## Al2MnO6Ti (R3, rhombohedral), +0.5% biaxial strain in the (0001) plane
PBEsol results
remark: not the ground state
largest spin moment on one atom: 4.044 μB
energy relative to the unstrained cell: 0.680 meV/atom
mean in-plane stress, positive in tension: 2.286 GPa

## Al2TaNbO8 (Cm), -1% biaxial strain in the (100) plane
PBEsol results
calculated smallest direct gap: 3.901 eV

## CoGaGe (Pnma, orthorhombic)
MACE-MPA-0 (machine-learned potential) results
energy of formation: -0.21 eV/atom

## BiGaO4 (Cmmm, orthorhombic)
MACE-MPA-0 (machine-learned potential) results
bulk modulus: 150 GPa

## CeTeF (P4/nmm)
PBEsol results
reflectance at 589 nm: 28.94 %
refractive index at 589 nm: 2.997
extinction coefficient at 589 nm: 0.946
refractive index at 193 nm: 1.434
extinction coefficient at 193 nm: 1.774

## GeRu2SiTa2 (Pm, monoclinic)
HISS results
calculated band gap: 0.00 eV

## MoOBr2 (C2/m), at 6 GPa
r2SCAN+rVV10 results
volume: 19.1 Å³/atom

## In2Ru (Fddd, orthorhombic)
HSE06 results
calculated band gap: 0.00 eV

## AlGaN2 (P3m1, trigonal), +2.4% uniaxial strain along [0001]
AM05 results
hole mass (harmonic mean over directions): 0.566 m_e
energy relative to the unstrained cell: 6.717 meV/atom
uniaxial stress, positive in tension: 8.222 GPa

## Nb8Ni3Pt (C2/m, monoclinic)
AM05 results
calculated band gap: 0.00 eV

## AlInSb2 (R3m, rhombohedral), +2% biaxial strain in the (0001) plane
rev-vdW-DF2 results
volume: 34.2 Å³/atom

## Cu2LaLuO4 (P-3m1, trigonal)
GAM results
energy of formation: -2.03 eV/atom

## Ga3N7PSc5 (P3m1, trigonal)
SG4 results
volume: 14.0 Å³/atom

## ZrGeO4 (zirconium orthogermanate) (I-4m2, tetragonal)
OFR2 results
remark: doubtful
hole mass (harmonic mean over directions): 5.099 m_e

## Co4IrPtTi2 (P4/mmm, tetragonal)
optB86b-vdW results
calculated band gap: 0.00 eV

## Mo7Ru (Im-3m, cubic)
HSE06 results
volume: 15.2 Å³/atom

## As6Cu4N12O (I-43m, cubic)
PBEsol results
net moment: 0.11 μB/atom

## CoMoRu6 (Cmm2, orthorhombic), +1.6% uniaxial strain along [010], other dimensions held
r²SCAN results
mean distance to the nearest neighbour: 2.640 Å
shortest distance from Ru to its first shell of neighbours: 2.630 Å
longest distance from Ru to its first shell of neighbours: 2.779 Å

## Al3NbRu4 (Cmmm, orthorhombic), -1.6% biaxial strain in the (100) plane
HSE06 results
density of states within about 0.2 eV of the Fermi level: 0.234 states/eV per atom
energy relative to the unstrained cell: 10.96 meV/atom
mean in-plane stress, positive in tension: -8.242 GPa

## B8MnRe (P2/m, monoclinic), on the lattice of MnFeB8
r²SCAN results
density of states within about 0.2 eV of the Fermi level: 0.173 states/eV per atom
spin polarisation near the Fermi level: -20.12 %
shear modulus (Hill average): 278.4 GPa
Young's modulus (Hill average): 677.8 GPa
largest spin moment on one atom: 0.609 μB
Poisson's ratio (Hill average): 0.217

## C14H8N2Se3 (Pca21), at 8 GPa
rVV10 results
mean electron mass: 1.70 m_e

## La2O6ScY (P21/c, monoclinic)
HSE06+BSE results
remark: doubtful
binding energy of the lowest direct exciton: 0.552 eV
energy of the lowest bright exciton: 5.693 eV
refractive index at 589 nm with excitons: 2.118

## GaIn2N7Sc4 (I4mm, tetragonal)
PET-OMAD-S (machine-learned potential) results
lowest optical phonon at the zone centre (negative if imaginary): -99.21 cm⁻¹

## Br4Cl2Cs2Ir (I4/mmm, tetragonal)
BLYP results
remark: doubtful: it includes the strain energy of another functional's geometry
energy of formation: -1.27 eV/atom

## AgC2N3 (silver(I) dicyanamide) (Pnma, orthorhombic), +3% biaxial strain in the (001) plane
r²SCAN results
volume: 14.9 Å³/atom
observed: unstrained AgC2N3 (Pnma): volume 14.53 Å³/atom (diffraction)

## C4Cr3Nb (Fmm2, orthorhombic)
HSE06 results
calculated band gap: 0.00 eV

## Se4Si3 (C2/m, monoclinic)
PBEsol results
volume: 20.5 Å³/atom

## ZrMoSi (Pnma), +1% biaxial strain in the (100) plane
PBEsol results
density of states within about 0.4 eV of the Fermi level: 0.481 states/eV per atom
energy relative to the unstrained cell: 3.196 meV/atom
mean in-plane stress, positive in tension: 3.136 GPa

## Ag2P4Pb3Zn2 (P-3m1, trigonal)
r²SCAN results
calculated band gap: 0.00 eV

## Nb8Pd (Fmmm)
HSE06 results
calculated band gap: 0.00 eV

## BCuHgSe4Zn (I-4, tetragonal), +1% uniaxial strain along [100]
LC-ωPBE results
calculated band gap: 5.77 eV

## Ga2LaMgNi2 (P-3m1, trigonal)
MVS results
density of states within about 0.2 eV of the Fermi level: 0.581 states/eV per atom